{"compound": "L12 Fe₃Ge", "system": "+1.6% equibiaxial strain in (001), other strain components zero", "measured": "unstrained Fe3Ge (Pm-3m): net moment 1.65 μB/atom (by magnetisation measurements)", "method": "BLYP", "total magnetic moment per atom [μB/atom]": 1.7}
{"compound": "Cr1 Mn2 Ni1", "space_group": "P4/mmm, No. 123", "method": "optB88-vdW", "remark": "doubtful", "total magnetic moment per atom [μB/atom]": 1.2}